First-principles data

| Formula | Symmetry | System | observed | Theory | Remark | Result |
|---|---|---|---|---|---|---|
| Pb2Ti3SnW3O18 | P-1, #2 | - | - | Meep, on r2SCAN with the gap of HSE06 | - | efficiency of a flat lens's zone at 532 nm 69 % |
| K2MgH4 | I4/mmm | wavelength: 248, thickness: 2000, diameter: 50, bias: 3, gap: HSE06, bands: semilocal | - | a photodiode's simulation (drift-diffusion, with HSE06's gap and AMSET on r2SCAN's bands) | - | photodiode bandwidth 12.17 GHz; quantum efficiency at 248 nm 100 %; bandwidth-efficiency product 12.12 GHz; saturation current density 930.7 A/cm² |
| Mn2Si | P6_3/mmc, #194 | - | - | DFT (r2SCAN) | - | net magnetic moment 2.01 μB per atom |
| KLaMn2O6 | Fm-3m | - | - | r2SCAN+U | - | volume 10.9 Å³ per atom |
| Au4Be3 | I4/mmm, #139 | - | - | DFT (r2SCAN) | - | volume 13.5 Å³ per atom |
| Cs2Si2Te2S3 | P2_13, #198 | - | - | hybrid DFT (HSE06) | - | calculated least direct gap 3.01 eV |
| Ga2Te5 | I4/m, #87 | temperature: 300 | - | r2SCAN+rVV10 | - | lattice thermal conductivity along c at 300 K by the Boltzmann equation in r2SCAN 4.28 W/(m K) |
| CdZrSnS4 | Imma, #74 | - | - | r2SCAN+rVV10 | - | bulk modulus 61 GPa |
| FeCo2Ge2 | Pmma, #51 | - | - | DFT (r2SCAN) | the magnetic order is undecided | net magnetic moment 0.73 μB per atom |
| NdOs3IrSb12 (11-20) surface | R-3, #148 | - | - | DFT (r2SCAN) | may be polar | surface energy 1.16 J/m² |
| ZnGe2F6 | P-3 | (01-13) surface | - | DFT (r2SCAN) | - | surface energy 0.07 J/m² |
| Sc4Ge2O4Te | C2/c, #15 | treated as non-magnetic | - | DFT (r2SCAN) | - | volume 16.1 Å³ per atom |
| ScSnS3 | C2/m | - | - | DFT (r2SCAN) | - | volume 24.3 Å³ per atom |
| Fe2Al3Ti5N10 (0001) surface | P3m1, #156 | - | - | DFT (r2SCAN) | - | surface energy 1.49 J/m² |
| SrZn(CN2)2 | Ccce, #68 | - | - | HSEsol | - | calculated least direct gap 5.04 eV; calculated band gap with spin-orbit coupling 4.86 eV; density 3.88 g/cm³; energy above competing phases 45 meV/atom |
| AgZnAuSiTe4 | I-4, #82 | temperature: 600, bands: hse06, carriers: holes, doping: 19 | - | AMSET without the carriers' screening of phonons (r2SCAN's bands fitted to HSE06's, with spin-orbit coupling) | - | mobility of holes at 600 K by AMSET 49 cm²/(V s); mobility of holes at 600 K by AMSET along the second-best axis 44 cm²/(V s); share of polar phonons in the pure crystal's scattering of holes at 600 K 93 %; rate at which polar phonons scatter holes in the pure crystal at 600 K 72.9 per ps; mobility with 10¹⁹ holes per cm³ at 600 K by AMSET 40 cm²/(V s); conductivity with 10¹⁹ holes per cm³ at 600 K by AMSET 65 S/cm |
| TiWO5 | P4/nmm, #129 | - | - | hybrid DFT (HSE06) | - | electronic permittivity 4.22; lowest optical vibration at Γ 46 cm⁻¹; highest vibration at Γ, with the longitudinal shift 1055 cm⁻¹; static birefringence 2.73; lowest polar vibration 211 cm⁻¹ |
| NO2F | Cmcm, #63 | - | - | BSE on r2SCAN | - | linear dichroism of the F K edge 11.20 Mb; depth of the F K edge's first peak under the conduction band by the Bethe-Salpeter equation 6.3 eV |
| Bi2S3 | R-3m, #166 | - | Bi2S3 (Pnma): volume 25.36 Å³/atom (diffraction) | r2SCAN+rVV10 | - | volume 26.2 Å³ per atom |
| CsNaFe4As4 | P4/mmm, #123 | - | - | DFT (r2SCAN) | - | density 5.17 g/cm³; energy above competing phases 37 meV/atom; cohesive energy 3.51 eV/atom; states at Fermi level 0.39 per eV per atom |
| CuSi2N3 | Imm2, #44 | temperature: 300 | - | Boltzmann equation in r2SCAN | - | mean lattice thermal conductivity in r2SCAN at 300 K 23.0 W/(m K); mean width of the phonons, as a share of their frequency, at 300 K by the Boltzmann equation in r2SCAN 1.63 %; share of the lattice thermal conductivity that is tunnelling between modes at 300 K by the Boltzmann equation in r2SCAN 0.76 % |
| LaN | R3m | - | LaN (Fm-3m): density 6.73 g/cm³ | optB86b-vdW | - | density 6.87 g/cm³; energy above competing phases -178 meV/atom |
| W2ReC3 | P-62c, #190 | - | - | DFT (r2SCAN) | - | density 15.94 g/cm³; energy above competing phases 41 meV/atom; cohesive energy 7.82 eV/atom; states at Fermi level 0.23 per eV per atom |
| wurtzite AlSb | P63mc | temperature: 300, bands: hse06, carriers: holes, doping: 19 | AlSb (F-43m): band gap 1.58 eV (indirect) | derived from HSE06 and from r2SCAN's bands fitted to HSE06's (with spin-orbit coupling) | - | calculated band gap with spin-orbit coupling 1.39 eV |
| CoRu3Ga4 | Im-3m, #229 | - | - | DFT (r2SCAN) | - | bulk modulus 200 GPa |
| KMoOCl5 | C2/m, #12 | - | - | rev-vdW-DF2 | - | volume 26.6 Å³ per atom |
| Sc10O6Se9 | C2/m | temperature: 300 | - | Boltzmann equation in r2SCAN+rVV10 | - | mean lattice thermal conductivity in r2SCAN with dispersion forces at 300 K 4.29 W/(m K); lattice thermal conductivity in its worst direction at 300 K by the Boltzmann equation in r2SCAN 3.76 W/(m K); ratio of the best direction's lattice thermal conductivity to the worst's at 300 K by the Boltzmann equation in r2SCAN 1.27; mean width of the phonons, as a share of their frequency, in r2SCAN with dispersion forces at 300 K 1.9 %; share of the lattice thermal conductivity that is tunnelling between modes at 300 K by the Boltzmann equation in r2SCAN 9.16 % |
| Sc2Al4WO12 | R-3, #148 | temperature: 300 | - | Boltzmann equation in PET-MAD, on a structure that the potential relaxed and DFT didn't | - | share of the lattice thermal conductivity that is tunnelling between modes at 300 K by the Boltzmann equation in a learned potential 11.57 %; share of the heat-carrying phonons' scattering that is by four-phonon collisions at 300 K by the Boltzmann equation in a learned potential 2.5 %; free path beyond which half of the heat is carried at 300 K by the Boltzmann equation in a learned potential 24.8 nm; lattice thermal conductivity along a at 300 K by the Boltzmann equation in a learned potential 7.07 W/(m K); lattice thermal conductivity along b at 300 K by the Boltzmann equation in a learned potential 7.07 W/(m K); lattice thermal conductivity along c at 300 K by the Boltzmann equation in a learned potential 5.84 W/(m K) |
| SnP | R3m, #160 | - | - | DFT (r2SCAN) | - | volume 27.7 Å³ per atom |
| Ho5CuBi3 | P6_3/mcm, #193 | - | - | DFT (r2SCAN) | 4f moments left out; the magnetic order is undecided | net magnetic moment 0.00 μB per atom |
| Sc3BN | Imm2 | - | - | DFT (r2SCAN) | - | formation energy -0.92 eV per atom |
| Ti2O3 | Immm, #71 | temperature: 300 | Ti2O3 (corundum type, R-3c): thermal conductivity 4.4 W/(m K) (298 K, lattice part) | Boltzmann equation in the hybrid HSE06 | without scattering by spins | mean lattice thermal conductivity in HSE06 at 300 K 21.6 W/(m K); lattice thermal conductivity in its worst direction at 300 K by the Boltzmann equation in HSE06 15.29 W/(m K); ratio of the best direction's lattice thermal conductivity to the worst's at 300 K by the Boltzmann equation in HSE06 1.74 |